First-principles data

| compound | space group | method | atomic volume [Å3/atom] | experimental value |
|---|---|---|---|---|
| Ti2CS MAX phase | - | OFR2 | 12 | volume = 12.49 Å³/atom (diffraction) |
| Pb2Nb2O3(SeO3)4 | C2/c, no. 15 | revPBE | 17 | volume = 15.45 Å³/atom (293 K, diffraction) |
| MnP-type PtGe | Pnma | rev-vdW-DF2 | 17 | volume = 16.08 Å³/atom (diffraction) |
| rock-salt NaCl | Fm-3m, no. 225 | r²SCAN0 | 22 | volume = 22.19 Å³/atom (diffraction) |
| Ba2SmInTe5 | Cmc21, no. 36 | RPBE | 40 | volume = 35.76 Å³/atom (153 K, diffraction) |
| Au2HfAl | Fm-3m, no. 225 | revPBE+D3 | 17 | - |
| alpha-pentatantalum trisilicide | I4/mcm, no. 140 | vdW-DF-cx | 16 | volume = 15.44 Å³/atom (diffraction) |
| lithium metaborate | P21/c, no. 14 | GGA-PBE | 10 | volume = 9.26 Å³/atom (diffraction) |
| ScCu2 | I4/mmm, no. 139 | BLYP | 16 | - |
| ZnMoO4 | P-1 | GGA-PBE | 15 | volume = 14.27 Å³/atom (diffraction) |
| La3CuO2S3 | Pnma, no. 62 | revPBE+D3 | 19 | volume = 19.20 Å³/atom (diffraction) |
| cubic boron antimonide | - | HSE06 | 18 | - |
| hcp osmium | - | OFR2 | 14 | volume = 13.99 Å³/atom (diffraction) |
| perovskite praseodymium scandium oxide | - | r²SCAN | 13 | volume = 13.01 Å³/atom (298 K, diffraction) |
| B19 MoPt | - | revPBE | 16 | - |
| PbCu2O2 | C2/c, no. 15 | GGA-PBE | 16 | volume = 15.08 Å³/atom (diffraction) |